DFT results

PET-OMat-S (machine-learned potential) run on ClMn₂N (P3m1, #156) finished: shear modulus (Hill average) = 35.88 GPa, Young's modulus (Hill average) = 97.64 GPa, elastic constant C11 = 227.6 GPa, elastic constant C12 = 153.6 GPa, elastic constant C13 = 48.73 GPa, elastic constant C33 = 156.6 GPa
MACE-MPA-0 (machine-learned potential) run on AlAuCa₂O₄ (P4/mmm, #123) finished: shear modulus (Hill average) = 47.84 GPa, Young's modulus (Hill average) = 126.2 GPa, elastic constant C11 = 223.7 GPa, elastic constant C12 = 169.0 GPa, elastic constant C13 = 36.51 GPa, elastic constant C33 = 172.6 GPa
r2SCAN meta-GGA run on cubic barium titanate, pressure: 4 GPa finished: shear modulus (Hill average) = 126.5 GPa, Young's modulus (Hill average) = 312.9 GPa, elastic constant C12 = 124.3 GPa, elastic constant C44 = 137.9 GPa, Poisson's ratio (Hill average) = 0.237 [measured: BaTiO3 (cubic, Pm-3m) at ambient pressure: Young's modulus = 120 GPa (ceramic, above Tc), C12 = 140 GPa, C44 = 108 GPa (single crystal, paraelectric phase); BaTiO3 (tetragonal, P4mm) at ambient pressure: shear modulus = 67 GPa (polycrystal, 293 K, isotropic average from single-crystal data), Poisson's ratio = 0.332 (polycrystal, 293 K, isotropic average from single-crystal data)]
PBE+D3(BJ) run on wurtzite InN (P63mc) (remark: doubtful) finished: shear modulus (Hill average) = 51.06 GPa, Young's modulus (Hill average) = 135.2 GPa, elastic constant C11 = 203.3 GPa, elastic constant C12 = 101.9 GPa, elastic constant C13 = 82.91 GPa, elastic constant C33 = 211.9 GPa [measured: C12 = 104 GPa (298 K); InN (P63mc): C11 = 225 GPa (film, grazing-incidence inelastic x-ray scattering), C13 = 108 GPa (film, grazing-incidence inelastic x-ray scattering), C33 = 265 GPa (film, grazing-incidence inelastic x-ray scattering)]
GFN1-xTB (tight binding) run on ordered Ga₀.₈Al₀.₂P₀.₆As₀.₄ (Cm, #8) finished: shear modulus (Hill average) = 35.69 GPa, Young's modulus (Hill average) = 90.47 GPa, Poisson's ratio (Hill average) = 0.268, Vickers hardness (empirical estimate) = 5.389 GPa, longitudinal speed of sound in a polycrystal = 5.292 km/s, transverse speed of sound in a polycrystal = 2.981 km/s
PET-OMat-S (machine-learned potential) run on B2 MgY (Pm-3m), started as Pmma finished: shear modulus (Hill average) = 21.94 GPa, Young's modulus (Hill average) = 55.60 GPa, energy relative to the CsCl type structure = 0.00 meV/atom, Poisson's ratio (Hill average) = 0.267, longitudinal speed of sound in a polycrystal = 4.486 km/s, transverse speed of sound in a polycrystal = 2.528 km/s [measured: shear modulus = 26.8 GPa (Voigt average from measured stiffnesses)]
PET-OMat-S (machine-learned potential) run on Nb₆PdPt (P4/mmm, #123) finished: shear modulus (Hill average) = 50.01 GPa, Young's modulus (Hill average) = 137.6 GPa, elastic constant C11 = 256.5 GPa, elastic constant C12 = 136.6 GPa, elastic constant C13 = 159.2 GPa, elastic constant C33 = 231.1 GPa
PET-OMAD-S (machine-learned potential) run on NaCl-type indium phosphide finished: shear modulus (Hill average) = 37.85 GPa, Young's modulus (Hill average) = 98.12 GPa, energy relative to the zinc blende structure = 182.9 meV/atom, Poisson's ratio (Hill average) = 0.296, longitudinal speed of sound in a polycrystal = 4.689 km/s, transverse speed of sound in a polycrystal = 2.523 km/s [measured: InP (F-43m): shear modulus = 34 GPa, Young's modulus = 89 GPa, transverse speed of sound = 3.1 km/s; InP (zincblende, F-43m): Poisson's ratio = 0.369 (single crystal, 300 K, stress and transverse strain within {111} plane, from measured elastic constants, ultrasonic wave velocities), longitudinal speed of sound = 5.13 km/s (300 K)]
MACE-MPA-0 (machine-learned potential) run on AuBi₂Ga (P4/mmm, #123) finished: shear modulus (Hill average) = 5.57 GPa, Young's modulus (Hill average) = 16.19 GPa, Poisson's ratio (Hill average) = 0.455, longitudinal speed of sound in a polycrystal = 2.441 km/s, transverse speed of sound in a polycrystal = 0.702 km/s, elastic Debye temperature = 81.31 K
MACE-MPA-0+D3(BJ) (machine-learned potential) run on zincblende aluminum phosphide finished: shear modulus (Hill average) = 43.72 GPa, Young's modulus (Hill average) = 114.7 GPa, elastic constant C11 = 135.4 GPa, elastic constant C12 = 84.97 GPa, elastic constant C44 = 63.23 GPa, Poisson's ratio (Hill average) = 0.312
PET-OMat-S (machine-learned potential) run on TaSiC2 (Pm) finished: shear modulus (Hill average) = 72.07 GPa, Young's modulus (Hill average) = 192.6 GPa, Poisson's ratio (Hill average) = 0.336, longitudinal speed of sound in a polycrystal = 6.110 km/s, transverse speed of sound in a polycrystal = 3.038 km/s, elastic Debye temperature = 438.6 K
MACE-MPA-0 (machine-learned potential) run on HgMgO₃Zn (P3m1, #156) finished: shear modulus (Hill average) = 28.77 GPa, Young's modulus (Hill average) = 78.43 GPa, elastic constant C11 = 140.6 GPa, elastic constant C12 = 67.54 GPa, elastic constant C13 = 64.16 GPa, elastic constant C33 = 192.5 GPa
SevenNet-l3i5 (machine-learned potential) run on rocksalt scandium nitride finished: shear modulus (Hill average) = 140.6 GPa, Young's modulus (Hill average) = 341.6 GPa, elastic constant C11 = 376.6 GPa, elastic constant C12 = 110.7 GPa, elastic constant C44 = 146.0 GPa, Poisson's ratio (Hill average) = 0.214
SevenNet-0 (machine-learned potential) run on bismuth oxyselenide (Bi₂O₂Se) (I4/mmm, #139) finished: shear modulus (Hill average) = 24.37 GPa, Young's modulus (Hill average) = 66.06 GPa, elastic constant C11 = 135.4 GPa, elastic constant C12 = 71.67 GPa, elastic constant C13 = 43.12 GPa, elastic constant C33 = 110.7 GPa [measured: Young's modulus = 59.9 GPa]
DFT (PBE) run on ordered HgSe₀.₅Te₀.₅ (P-4m2, #115) (remark: doubtful) finished: shear modulus (Hill average) = 11.66 GPa, Young's modulus (Hill average) = 31.74 GPa, elastic constant C11 = 58.98 GPa, elastic constant C12 = 23.07 GPa, elastic constant C13 = 33.16 GPa, elastic constant C33 = 47.11 GPa
rigid-ion Morse (force field) run on ordered Sn₀.₅Si₀.₅O₂ (I-4m2, #119) finished: shear modulus (Hill average) = 39.12 GPa, Young's modulus (Hill average) = 110.4 GPa, elastic constant C11 = 335.6 GPa, elastic constant C12 = 148.2 GPa, elastic constant C13 = 157.2 GPa, elastic constant C33 = 269.8 GPa
MACE-MPA-0 (machine-learned potential) run on PdRu₃Si₄ (Amm2, #38) finished: shear modulus (Hill average) = 73.84 GPa, Young's modulus (Hill average) = 193.2 GPa
PET-OMat-S (machine-learned potential) run on C₃Si (P-4m2, #115) finished: shear modulus (Hill average) = 244.9 GPa, Young's modulus (Hill average) = 561.1 GPa, elastic constant C11 = 606.1 GPa, elastic constant C12 = 17.11 GPa, elastic constant C13 = 123.6 GPa, elastic constant C33 = 649.1 GPa
SevenNet-l3i5 (machine-learned potential) run on NbO₆SnSr₂ (P4/mmm, #123) finished: shear modulus (Hill average) = 72.69 GPa, Young's modulus (Hill average) = 187.3 GPa, elastic constant C11 = 298.4 GPa, elastic constant C12 = 68.80 GPa, elastic constant C13 = 83.34 GPa, elastic constant C33 = 263.0 GPa
SevenNet-0 (machine-learned potential) run on Bi₂SrV (I4/mmm, #139) finished: shear modulus (Hill average) = 15.85 GPa, Young's modulus (Hill average) = 42.21 GPa, elastic constant C11 = 61.83 GPa, elastic constant C12 = 38.60 GPa, elastic constant C13 = 28.85 GPa, elastic constant C33 = 60.38 GPa
PET-OMAD-S (machine-learned potential) run on TiMo3C4 (C2/m) finished: shear modulus (Hill average) = 152.0 GPa, Young's modulus (Hill average) = 391.4 GPa, Poisson's ratio (Hill average) = 0.287, longitudinal speed of sound in a polycrystal = 8.024 km/s, transverse speed of sound in a polycrystal = 4.384 km/s, elastic Debye temperature = 674.0 K
CHGNet 0.3.0 (machine-learned potential) run on CoO₄V (Cmmm, #65) finished: shear modulus (Hill average) = 31.38 GPa, Young's modulus (Hill average) = 80.73 GPa, highest zone-centre vibration of the computed cell = 562.8 cm⁻¹, Poisson's ratio (Hill average) = 0.286, longitudinal speed of sound in a polycrystal = 4.602 km/s, transverse speed of sound in a polycrystal = 2.517 km/s
MACE-MPA-0 (machine-learned potential) run on Ba₂O₉SrZr₃ (P4/mmm, #123) finished: shear modulus (Hill average) = 85.52 GPa, Young's modulus (Hill average) = 216.0 GPa, elastic constant C11 = 294.2 GPa, elastic constant C12 = 81.64 GPa, elastic constant C13 = 80.17 GPa, elastic constant C33 = 293.1 GPa
rigid-ion Morse (force field) run on titanium orthosilicate (TiSiO₄) (Cc, #9) finished: shear modulus (Hill average) = 11.77 GPa, Young's modulus (Hill average) = 27.12 GPa, Poisson's ratio (Hill average) = 0.152, longitudinal speed of sound in a polycrystal = 3.971 km/s, transverse speed of sound in a polycrystal = 2.543 km/s, elastic Debye temperature = 300.1 K
MACE-MPA-0 (machine-learned potential) run on GaP (F-43m), on the lattice of InP finished: shear modulus (Hill average) = 27.47 GPa, Young's modulus (Hill average) = 53.02 GPa, elastic constant C11 = 47.91 GPa, elastic constant C12 = 0.81 GPa, elastic constant C44 = 30.45 GPa, Poisson's ratio (Hill average) = -0.035 [measured: unstrained GaP (zincblende, F-43m): shear modulus = 58 GPa (isotropic polycrystal average), Young's modulus = 142.9 GPa (isotropic polycrystal average), Poisson's ratio = 0.307]
PET-MAD-S 1.6 (machine-learned potential) run on Ti3NbSi8 (Cm) finished: shear modulus (Hill average) = 100.7 GPa, Young's modulus (Hill average) = 241.3 GPa
DFT (PBE) run on Ba2ZrSnO6 (P4/mmm) finished: shear modulus (Hill average) = 89.83 GPa, Young's modulus (Hill average) = 222.8 GPa, elastic constant C11 = 268.5 GPa, elastic constant C12 = 77.69 GPa, elastic constant C13 = 79.57 GPa
DFT (PBE) run on sodium selenide (Na₂Se) (P6₃/mmc, #194) finished: shear modulus (Hill average) = 5.94 GPa, Young's modulus (Hill average) = 16.48 GPa, elastic constant C11 = 42.36 GPa, elastic constant C12 = 39.86 GPa, elastic constant C13 = 12.82 GPa
SevenNet-0 (machine-learned potential) run on YScSi2O7 (C2/c), C2 order with 33% unlike pairs finished: shear modulus (Hill average) = 57.91 GPa, Young's modulus (Hill average) = 153.6 GPa, highest zone-centre vibration of the computed cell = 1078 cm⁻¹, energy relative to the C2 order with 100% unlike pairs = 18.00 meV/atom, Poisson's ratio (Hill average) = 0.326, longitudinal speed of sound in a polycrystal = 7.891 km/s
SevenNet-l3i5 (machine-learned potential) run on TiSiC2 (P3m1) finished: shear modulus (Hill average) = 55.88 GPa, Young's modulus (Hill average) = 151.0 GPa, elastic constant C11 = 272.0 GPa, elastic constant C12 = 113.4 GPa, elastic constant C13 = 119.0 GPa, elastic constant C33 = 271.5 GPa
SevenNet-0 (machine-learned potential) run on Sb2Ga2PAs3 (Cm) finished: shear modulus (Hill average) = 11.02 GPa, Young's modulus (Hill average) = 30.63 GPa, Poisson's ratio (Hill average) = 0.390, longitudinal speed of sound in a polycrystal = 3.425 km/s, transverse speed of sound in a polycrystal = 1.453 km/s, elastic Debye temperature = 166.3 K
PET-OMAD-S (machine-learned potential) run on Ge₆PbSi₅ (Pmm2, #25) finished: shear modulus (Hill average) = 36.74 GPa, Young's modulus (Hill average) = 93.44 GPa, Poisson's ratio (Hill average) = 0.272, longitudinal speed of sound in a polycrystal = 4.944 km/s, transverse speed of sound in a polycrystal = 2.768 km/s, elastic Debye temperature = 324.4 K